According to HSEsol, SbIn3S6 (P21/m) has a computed energy gap of 2.22 eV.
At the r2SCAN level, Zr3Ir2PdGaAl2 (Amm2) shows a computed energy gap of 0.00 eV.
According to r²SCAN+rVV10, Pd6AgAuZn4 (I4/mmm) has a computed energy gap of 0.00 eV.
At the LDA level, CaIn2I4 (C2/m) shows a computed energy gap of 2.26 eV.
At the HSE06 level, Sc8Ge4TeSe3 (R-3m) shows a computed energy gap of 0.00 eV.
At the HSE06 level, Lu6Se5 (C2/m) (+0.8% biaxial strain in the (001) plane) shows a computed energy gap of 0.00 eV.
According to HSE06, SrCuTeF (P4/nmm) has a computed energy gap of 2.50 eV.
According to HSE06+D3, HSbTe2 (C2/m) has a computed energy gap of 0.65 eV.
When unstrained PdCoO2 (R-3m) is measured, the band gap is 0 eV (a metal, no gap). According to N12, delafossite PdCoO2 (R-3m) (shear strain of +3.6% between the [1-100] and [0001] directions) has a computed energy gap of 0.00 eV.
At the r2SCAN level, Ga2Al5P4As3 (R3m) (+1.5% biaxial strain parallel to (10-10), zero out-of-plane strain) shows a computed energy gap of 1.48 eV.
According to rev-vdW-DF2, Ti2SnSSe5 (P3m1) has a computed energy gap of 0.00 eV.
At the r2SCAN level, Cs4CdZnGe2 (C2/m) (biaxial ε_∥ = +1.5%, (001) plane) shows a computed energy gap of 0.55 eV.
At the HSE06 level, Ag5Sn3 (C2/m) shows a computed energy gap of 0.00 eV.
At the optB86b-vdW level, MgZnLa2In2 (Immm) shows a computed energy gap of 0.00 eV.
According to v2-sregTM, Rh2Pd2SbAs (P4mm) has a computed energy gap of 0.00 eV.
At the PBEsol+DMFT level, Co8NiAg (P3m1) shows a computed energy gap of 0.00 eV.
According to PBEsol, Ga2AlN2P (P3m1) has a computed energy gap of 0.00 eV.
According to EV93, Au5Cu3 (I4mm) (pressurized to 8 GPa) has a computed energy gap of 0.00 eV.
At the rev-vdW-DF2 level, a 2D form of Sn2SeTe (in the Ge2SeTe lattice) shows a computed energy gap of 0.00 eV.
At the LDA level, Ca2AuO2I (R-3m) shows a computed energy gap of 1.81 eV.
At the HSE12s level, Ga5In3N7As (P3m1) shows a computed energy gap of 0.00 eV.
At the PBEsol level, NaIn3As2S2 (P-4m2) shows a computed energy gap of 0.31 eV.
At the r2SCAN level, Rb3AgH4 (Imm2) shows a computed energy gap of 2.54 eV.
At the HISS level, C8H16N2O8S2 (P-1) shows a computed energy gap of 5.43 eV.
According to PBEsol+DMFT, Sr2ScFe3O9 (P-3m1) (in the Sr2LaFe3O9 lattice) has a computed energy gap of 0.00 eV.
Experimentally, unstrained In0.75Ga0.25As (alloy, F-43m) has a band gap of 0.57 eV (12 K, band-to-band photoluminescence peak). At the PBEsol+D3 level, In3GaAs4 (Amm2) (+1.5% biaxial strain in the (001) plane) shows a computed energy gap of 0.00 eV.
According to HSE06, K3WO4F (P-43m) has a computed energy gap of 6.34 eV.
When MoC (NaCl type, Fm-3m) is measured, the band gap is 0 eV (a metal, no gap). At the HLE17 level, gamma-molybdenum monocarbide (P-6m2) shows a computed energy gap of 0.00 eV.
At the TASK level, VNbO5 (P4/nmm) shows a computed energy gap of 2.15 eV.
According to r²SCAN+rVV10, RuPt5 (C2/m) (pressurized to 16 GPa) has a computed energy gap of 0.00 eV.
According to PBEsol+SOC, a 2D form of GeSeTe (+0.5% in-plane biaxial strain) has a computed energy gap of 0.00 eV.
According to HSE06, Ta6CrMo5 (Immm) (+3% biaxial strain in the (010) plane, other dimensions held) has a computed energy gap of 0.00 eV.